Calculated properties

rhombohedral CuScO2 | DFT-PBEsol (remark: without LO-TO splitting) | highest Γ-point phonon frequency 693 cm-1
ordered InSe0.5S0.5, two-dimensional (2D) nanosheet, both in-plane lattice constants changed by -1.2% | DFT (LDA) | E_strained − E_unstrained 2.683 meV/atom | average in-plane stress (tensile positive) -1.014 N/m
NiTiZr2Si4 in Pm, #6, (100)-plane biaxial strain: -3% | MACE-MPA-0 (machine-learned potential) | volume 15.0 A^3/atom
PbLiBr3 in Pm-3m, #221 | DFT-r2SCAN | harmonic mean of the directional hole effective masses 0.165 m_e
PbCd2SSe2 in P-3m1 | AM05 | G_VRH 27.08 GPa | E_Hill 71.34 GPa | elastic tensor component C11 97.62 GPa | elastic tensor component C12 47.32 GPa | elastic tensor component C13 49.45 GPa | elastic tensor component C33 98.11 GPa
Zn2CdSSe2 in P3m1, #156, under 1.5 GPa pressure | DFT-PBEsol | length of lattice vector a 3.994 Å | c 9.814 Å | mass per unit volume 5.306 g/cm^3 | average nearest-neighbour interatomic distance 2.392 Å | shortest S–X distance (X in the first shell) 2.296 Å | longest S bond length in the first coordination shell 2.482 Å
GeBi2Te4, two-dimensional (2D) nanosheet | DFT-PBE (remark: doubtful: it includes the strain energy of another functional's geometry) | E_f -0.17 eV atom⁻¹
ordered In0.875Al0.125P0.375Sb0.625 in P3m1, #156, (0001)-plane biaxial strain: +2.4% | vdW-DF2 | volume 36.6 A^3/atom
GeSiO4 in P-421m, +1.5% uniaxial strain along [001] | DFT-PBEsol | static relative permittivity 12.4
ReNbSTe3 in P3m1, #156 | rev-vdW-DF2 | volume 23.8 A^3/atom
InB7N8 in Cmm2, #35 | rev-vdW-DF2 (remark: doubtful) | harmonic mean of the directional hole effective masses 0.697 m_e
ordered Zr0.5Ti0.5PdSn in P-4m2, #115 | PET-MAD-S 1.6 (machine-learned potential) | E_f -0.73 eV atom⁻¹
VFeCoGe in F-43m, -1.5% uniaxial strain along [111] | PET-OMat-S (machine-learned potential) | volume 11.8 A^3/atom
V3C2F in P-4m2 | DFT-PBEsol (remark: doubtful: it includes the strain energy of another functional's geometry) | E_f -0.54 eV atom⁻¹
ScLaBiRuO6 in R3 | r²SCAN+rVV10 (remark: doubtful: it includes the strain energy of another functional's geometry) | E_f -2.53 eV atom⁻¹
AuKO2 in Cmcm, #63 | DFT-PBEsol | mass per unit volume 5.792 g/cm^3 | average nearest-neighbour interatomic distance 2.167 Å | length of lattice vector b 11.85 Å | c 6.003 Å | mean bond length between the Au site and its 4 nearest neighbours 2.004 Å; vs experimental value: AuKO2 (Pmmm): density 7.06 g/cm³ (X-ray powder diffraction)
HgRb2F4 in I4/mmm, #139, under 0.5 GPa pressure | DFT-PBEsol | volume 20.3 A^3/atom
ordered SnS0.5Se0.5Te in P3m1, #156 | rev-vdW-DF2 | mass per unit volume 5.932 g/cm^3 | average nearest-neighbour interatomic distance 2.807 Å | length of lattice vector a 3.932 Å | c 12.62 Å | mean bond length between the Sn site and its 6 nearest neighbours 2.843 Å
Pb2CaLi in F-43m, #216 | PW91 | E_f -0.28 eV atom⁻¹
In2CuAgPt4 in P4/mmm, #123 | DFT-r2SCAN | DOS near E_F (about ±0.2 eV) 0.235 states/eV per atom
ordered Ta0.5Nb0.5VO5 in Pm, #6 | TPSS | calculated electronic band gap 0.82 eV
ordered K0.5Li0.5TaO3 in R32, #155 | DFT-PBEsol | min. optical phonon freq. at Γ (imag. as negative) -155.3 cm-1
3C-SiC in F-43m, #216, (001)-plane biaxial strain: +1% | DFT-PBEsol | average electron effective mass 0.29 m_e; vs experimental value: unstrained SiC (cubic, F-43m): electron mass 0.345 m_e (average mass at X valley)
MnFe2Al in I4/mmm, +0.75% biaxial strain in the (100) plane | DFT-PBEsol | net spin moment 0.00 Bohr magnetons per atom; vs experimental value: unstrained MnFe2Al (Fm-3m): saturation moment per atom 0.3425 μB (2 K, spontaneous magnetization)